- rhombohedral yttrium scandium nitride Y2Sc3N5 (space group R-3m): AM05 atomic volume 12.4 Å3/atom
- Ca2PbSnF8 (space group P4mm): PBE+D3(BJ) direction-averaged hole mass mh (harmonic mean) 2.228 m₀
- In3GaSe4 (space group P3m1), -2% biaxial strain in the (0001) plane: PBEsol+D3(BJ) computed minimum vertical band gap 0.615 eV
- CsCl-type lead(II) telluride: DFT (PBEsol) formation energy from the elements -0.19 eV/atom [experiment: PbTe (Fm-3m): formation enthalpy -70.6 kJ/mol (at 298 K)]
- BaSrHf2O6 (space group P4/mmm): DFT (LDA) atomic volume 13.7 Å3/atom
- orthorhombic zirconium titanium silicide ZrTi7Si8 (space group Amm2): DFT (PBE) (remark: doubtful: it includes the strain energy of another functional's geometry) formation energy from the elements -0.51 eV/atom
- tetragonal lithium copper phosphide LiCu2P2 (space group I4/mmm): MACE-MPA-0 (machine-learned potential) formation energy from the elements -0.33 eV/atom
- tetragonal hafnium dioxide, under uniaxial strain of -0.8% in the [100] direction: DFT (PBEsol) atomic volume 10.9 Å3/atom [experiment: unstrained HfO2 (P21/c): volume 11.53 Å³/atom (diffraction)]
- monoclinic SnSi5Ge6 (space group C2), under uniaxial strain of +3% in the [010] direction: AM05 direction-averaged hole mass mh (harmonic mean) 0.104 m₀, elastic strain energy 6.300 meV/atom, axial stress under uniaxial loading (tensile positive) 3.059 GPa
- CoPtNi (space group Imm2), +1.5% uniaxial strain along [100]: DFT (PBE) computed bandgap energy 0.00 eV
- KBiTe2 (space group R-3m): DFT (PBE) (remark: doubtful) total (electronic + ionic) dielectric constant 33.7
- VS2 (vanadium disulfide), freestanding sheet: DFT (PBEsol) (remark: without LO-TO splitting) highest optical phonon frequency at Γ 454 1/cm
- Hf2N2O (space group Cmcm), on the lattice of Ti2N2O: DFT (PBEsol) (remark: doubtful) average electron effective mass 0.22 m₀
- orthorhombic zirconium ruthenium cobalt germanide ZrRuCo5Ge6 (space group Cmm2), (010) biaxial strain, ε = -1.5%: MACE-MPA-0 (machine-learned potential) elastic strain energy 7.239 meV/atom, average in-plane normal stress (+ tensile, − compressive) -5.838 GPa
- orthorhombic TiNb intermetallic (space group Pmm2): DFT (PBE) computed bandgap energy 0.00 eV
- tetragonal cobalt ruthenium nickel silicide CoRu3Ni2Si3 (space group I-4m2): SevenNet-l3i5 (machine-learned potential) formation energy from the elements -0.01 eV/atom